Computed values

Calculations on rhombohedral Bi$_3$AsSe$_6$ (space group R3m) (+1% biaxial strain parallel to (0001)) with SevenNet-0+D3(BJ) (machine-learned potential) yield an energy relative to the unstrained cell of 1.105 meV/atom and a mean in-plane stress, positive in tension of 0.654 GPa.
With HSE06+D3, we obtain for Hf2ZrS4Se2 (space group Cm) a highest zone-centre vibration of the computed cell of 319.4 cm⁻¹ and an energy of mixing from Hf3S4Se2 and Zr3S4Se2 in the P31m structure of 0.623 meV/atom.
Calculations on Sc4GeSe2P (space group P2/m) with r2SCAN meta-GGA yield a density of 4.531 g/cm³, a mean distance to the nearest neighbour of 2.686 Å, a lattice constant a of 6.651 Å, a lattice constant b of 3.837 Å, a lattice constant c of 6.713 Å and a β of the conventional cell of 109.2 °.
Calculations on Sn2GeSi (space group C2/m) with r2SCAN meta-GGA yield a volume of 28 Å³/atom.
With optB86b-vdW, we obtain for tetragonal ZrCu$_2$Ga (space group P4/mmm) a volume of 15 Å³/atom.
With SCAN, we obtain for tetragonal TaGa$_2$Al (space group I$\bar{4}$m2) a density of states within about 0.2 eV of the Fermi level of 0.125 states/eV per atom.
With GGA-PBEsol, we obtain for SnO2 (space group P3221) a lowest optical phonon at the zone centre (negative if imaginary) of 96.12 cm⁻¹.
With optB88-vdW, we obtain for hexagonal BaHfAs$_2$ (space group P6$_3$/mmc) a formation energy of -1.1 eV/atom.
With PET-OMAD-S (machine-learned potential), we obtain for Mg5S3SeTe (space group Imm2) a volume of 25 Å³/atom.
With optB88-vdW, we obtain for trigonal CsLiGeF$_6$ (space group P312) a lowest optical phonon at the zone centre (negative if imaginary) of 55.73 cm⁻¹.
Calculations on hexagonal antimony selenoiodide (SbSeI) (space group P6$_3$mc) with rev-vdW-DF2 yield a bulk modulus of 22 GPa.
Calculations on Ag2Al2STeSe2 (space group No. 5) (-0.5% biaxial strain in the (001) plane) with r2SCAN meta-GGA (remark: without LO-TO splitting) yield a highest zone-center phonon frequency of 416 cm-1.
With HSE03+SOC, we obtain for tetragonal ZrWGe$_2$Si$_2$ (space group P4mm) a density of states within about 0.2 eV of the Fermi level of 0.238 states/eV per atom.
Calculations on Ag2Te (space group P212121) with GGA-PBEsol (remark: without LO-TO splitting) yield a highest zone-center phonon frequency of 169 cm-1.
Calculations on tetragonal In$_2$BP$_3$ (space group I$\bar{4}$m2) (-1.2% biaxial strain parallel to (001)) with GGA-PBEsol yield a strain normal to the (001) plane of 0.996 %.
Calculations on Ti2TaAl3 (space group Pmmm) with HSE12s (remark: without LO-TO splitting) yield a highest zone-center phonon frequency of 324 cm-1.
Calculations on Al6N2P2SbAs (space group P1) with GGA-PBEsol yield an elastic Debye temperature of 466.6 K.
With GGA-PBEsol, we obtain for orthorhombic Zr$_2$Pb$_2$CGe$_3$ (space group Pmm2) a formation energy of 0.5 eV/atom.
Calculations on tetragonal Ti$_8$Fe$_3$Ni (space group P422) (keeping the Zr$_8$Fe$_3$Ni lattice) with GGA-PBEsol (remark: without LO-TO splitting) yield a highest zone-center phonon frequency of 249 cm-1.
Calculations on cubic CaLaCoGa (space group F$\bar{4}$3m) with PET-OMat-S (machine-learned potential) (remark: not the ground state) yield a bulk modulus of 44 GPa.
With PET-OMat-S (machine-learned potential), we obtain for tetragonal GaBP$_2$ (space group P$\bar{4}$m2) (-1.2% biaxial strain parallel to (110)) an energy relative to the unstrained cell of 3.184 meV/atom and a mean in-plane stress, positive in tension of -2.597 GPa.
Calculations on rhombohedral PtAl$_4$ (space group R$\bar{3}$m) (keeping the NiAl$_4$ lattice) with r2SCAN meta-GGA yield a mean distance to the nearest neighbour of 2.653 Å and a mean distance from the Pt site to its 6 nearest neighbours of 2.591 Å.
With HSE06 hybrid DFT, we obtain for trigonal YHf$_2$N$_3$ (space group P$\bar{3}$m1) (-2% axial strain in the [0001] direction) a calculated band gap of 0.0 eV.
With HSE06 hybrid DFT, we obtain for monoclinic In$_3$Ga$_4$SbAs$_6$ (space group Cm) a mean electron effective mass of 0.03 m_e.
Calculations on tetragonal TaW$_3$ (space group P4/nmm) with vdW-DF3-opt1 yield a volume of 16 Å³/atom.
With GGA-PBEsol, we obtain for tetragonal Cs$_5$CuO$_2$Te (space group P4/mmm) (P = 1.5 GPa) (remark: without LO-TO splitting) a highest zone-center phonon frequency of 632 cm-1.
With r2SCAN meta-GGA, we obtain for tetragonal TaPd$_2$Pt (space group P4/mmm) (keeping the VPd$_2$Pt lattice) a density of states within about 0.2 eV of the Fermi level of 1.272 states/eV per atom and a mean Fermi velocity of 2.506 10⁵ m/s.
With r2SCAN meta-GGA, we obtain for trigonal K$_3$H$_2$Br (space group P$\bar{3}$m1) a formation energy of -0.9 eV/atom.
With r2SCAN meta-GGA, we obtain for fluorite-type PtIn$_2$ (-1.2% biaxial strain parallel to (111)) a volume of 22 Å³/atom. Measurements on unstrained PtIn2 (Fm-3m) find a volume of 21.37 Å³/atom (diffraction).
Calculations on monoclinic TaNb$_3$Ga$_2$B$_2$ (space group Cm) with r2SCAN meta-GGA yield a calculated band gap of 0.0 eV.
Calculations on Mg5SSe4 (space group Immm) (+1.2% uniaxial strain along [010]) with PBEsol+D3(BJ) yield a calculated band gap of 1.7 eV.
Calculations on orthorhombic ordered Sn$_{0.2}$Ge$_{0.6}$Si$_{0.2}$ (space group Imm2) with GGA-PBEsol (remark: without LO-TO splitting) yield a highest zone-center phonon frequency of 432 cm-1.